DFT results

In the lab, Ba2In2O5 (Ima2) shows an optical gap of 2.94 eV (at an unstated temperature, by diffuse reflectance spectroscopy, on a polycrystal).
Task: estimate the HISS result for the (001) face of barium indium oxide (C2/m, No. 12) (17.8 Å film).
Answer: calculated direct gap Eg,dir 3.300 eV

Task: estimate the DFT-LDA result for Zr_Hf in HfTaAl4 (F-43m, No. 216) (1 in 4).
Answer: reflectance at 589 nm 53.95 %, optical constant n at 589 nm 4.020, extinction coefficient κ (λ = 589 nm) 3.117, optical constant n at 193 nm 1.292 and extinction coefficient κ (λ = 193 nm) 2.748

In the lab, undoped Al2SiO5 (kyanite, P-1) shows a band gap of 9.4 eV (300 K, normal-incidence specular reflectance).
Task: estimate the DSH result for Ir_Si (site 2 of 2) in kyanite (Al2SiO5) (P-1, No. 2) (1 in 4).
Answer: calculated widest gap in the density of states around EF 4.870 eV, calculated electronic gap between occupied and empty levels 4.870 eV, total magnetization of the cell 1 μ_B and largest local magnetic moment (spin contribution) 0.520 μ_B

Experiment gives Cu2HgGeS4 (I-42m) a volume of 19.84 Å³/atom (diffraction).
Q: What does r²SCAN give for Cu2HgGeS4 (Fmm2, No. 42)?
A: The volume is 19.9 Å3/atom.

Task: estimate the GGA-PBEsol result for the (010) face of Mg3In2Ga (Cmmm, No. 65) (13.6 Å film).
Answer: calculated bandgap energy 0.00 eV

Task: estimate the r²SCAN result for the (100) face of Pb2SeTe (Pmmn, No. 59) (8.8 Å film).
Answer: electron affinity 3.67 eV

Q: What does r²SCAN give for Sc_Ni in infinite-layer LaNiO2 (1 in 8)?
A: The lattice parameter a is 3.982 Å, the unit-cell parameter c is 3.384 Å, the mean dopant-site bond length (CN = 4) is 2.016 Å and the relative variation of the volume per atom is 2.065 %.

When undoped CdSnO3 (ilmenite, R-3) is measured, the band gap is 3.07 eV.
Task: estimate the HSE result for As_O in ilmenite cadmium metastannate (1 in 24).
Answer: calculated widest gap in the density of states around EF 1.313 eV and calculated electronic gap between occupied and empty levels 0.000 eV

Q: What does optPBE-vdW give for Cs2KRbTe2Se4 (Cm, No. 8) (remark: doubtful)?
A: The hole eff. mass (directional harmonic avg.) is 1.250 m0.

Task: estimate the DFT-LDA result for the (100) face of CaNiAsN (P4/nmm, No. 129) (5.5 Å film) (remark: doubtful: it includes the strain energy of another functional's geometry).
Answer: surface energy γ 1.40 J/m^2

Task: estimate the HSE result for V_O (q = 0) in Mg2BiO4 (I4_1/amd, No. 141) (28-atom cell).
Answer: mean density of states in a window of roughly ±0.4 eV centred on EF 0.172 states/eV per atom

Q: What does LAK give for Mg_i (q = 0) in SrMg6Zn4 (P-6m2, No. 187) (33-atom cell)?
A: The mean density of states in a window of roughly ±0.4 eV centred on EF is 0.334 states/eV per atom.